Computed values

Task: estimate the PBEsol result for NaCl.
Answer: average volume per atom 22.0 Å³ per atom
Experimentally, it has a volume of 22.19 Å³/atom (diffraction).

Q: What does r2SCAN give for YAuZnAl2 [I4mm] (with the lattice vectors of YCuZnAl2)?
A: The out-of-plane (c-axis) ρλ product is 14.06 10⁻¹⁶ Ω m².

Task: estimate the WC result for RuW3CN3 [P-6m2].
Answer: electronic density of states near the Fermi level (within about 0.2 eV) 0.528 states/eV per atom

Q: What does LDA give for Sn2Ge2SSe3 [Pm]?
A: The E_f is -0.32 eV/atom.

Task: estimate the PBEsol result for CsLiSnBr4Cl2 [C2].
Answer: static relative permittivity 6.7

Task: estimate the PBEsol result for ordered SnS1.5Se0.5 [Ima2] ((001) plane strained biaxially by -2%).
Answer: average volume per atom 23.3 Å³ per atom

Task: estimate the r2SCAN result for SbNbO4 [Cmc21] (biaxially strained by +1.6% in the (001) plane, cell otherwise fixed) (remark: without LO-TO splitting).
Answer: maximum zone-center phonon frequency (no LO-TO splitting) 868 1/cm

Task: estimate the PET-MAD-S 1.6 (machine-learned potential) result for ordered In0.4Al0.6P [Imm2].
Answer: Debye temperature from elastic constants 395.8 K

Task: estimate the SevenNet-0 (machine-learned potential) result for ordered TaVGe0.5Si0.5 [P4mm] (remark: doubtful: the cell is unstable against strain in DFT).
Answer: polycrystalline shear modulus in the Voigt-Reuss-Hill approximation 28.40 GPa, E_VRH 80.87 GPa, elastic constant C11 172.7 GPa, elastic constant C12 170.0 GPa, elastic constant C13 166.1 GPa and elastic constant C33 305.6 GPa

Q: What does r2SCAN give for TaV3Ga2C2 [P3m1]?
A: The lattice parameter along the a axis is 2.977 Å, the unit-cell edge length c is 12.96 Å, the theoretical density is 8.301 g/cm³ and the mean nearest-neighbor separation is 2.206 Å.

Q: What does SCAN+rVV10 give for Sr2Nb2O7 [C2/m] (on the lattice of Ca2Nb2O7)?
A: The theoretical band gap Eg is 4.54 eV.
Experimentally, unstrained Sr2Nb2O7 ((110) layered perovskite, Cmc21) has a band gap of 4.1 eV.

Q: What does r2SCAN+rVV10 give for La2Au3Ga [Pmm2] (remark: doubtful: it includes the strain energy of another functional's geometry)?
A: The E_f is -0.90 eV/atom.

Task: estimate the HSE06 result for GeSe2O6 [P21/c].
Answer: theoretical band gap Eg 5.82 eV
When it is measured, the band gap is 5.27 eV (powder, optical diffuse reflectance).

Q: What does PBEsol give for MgCa4O5 [I4/m]?
A: The K0 is 120 GPa.

Task: estimate the r2SCAN+D3(BJ) result for HgF2 [Fm-3m].
Answer: average volume per atom 14.2 Å³ per atom
When HgF2 (Fm-3m) is measured, the volume is 14.17 Å³/atom (diffraction).

Q: What does LDA give for HfCdGa2 [P4/mmm]?
A: The theoretical band gap Eg is 0.00 eV.

Task: estimate the LDA result for YIn2AlN4 [I-4] (remark: without LO-TO splitting).
Answer: maximum zone-center phonon frequency (no LO-TO splitting) 649 1/cm

Task: estimate the LDA result for ordered AgInTe0.5Se1.5 [C2].
Answer: E_f -0.31 eV/atom

Task: estimate the r2SCAN result for Ga5N2As2Sb [R3m].
Answer: wavenumber of the lowest-lying optical phonon at the Brillouin zone centre (negative if imaginary) 38.90 1/cm

Q: What does DD-r2SCANH give for RbCsMgBr3Cl [Imm2]?
A: The theoretical band gap Eg is 7.10 eV.

Task: estimate the MACE-MPA-0 (machine-learned potential) result for Mn2Fe3 [C2/m].
Answer: wavenumber of the lowest-lying optical phonon at the Brillouin zone centre (negative if imaginary) 96.61 1/cm

Q: What does vdW-DF3-opt2 give for Rb2ZrClI3Br2 [Cm] (+3% uniaxial deformation along [001])?
A: The theoretical band gap Eg is 1.81 eV.

Task: estimate the DD-r2SCANH result for CsRb2Au3Bi2 [R-3m].
Answer: theoretical smallest valence-to-conduction band gap at the same k-point 1.798 eV

Q: What does PBEsol give for ScZr4In [Cmmm] (remark: without LO-TO splitting)?
A: The maximum zone-center phonon frequency (no LO-TO splitting) is 198 1/cm.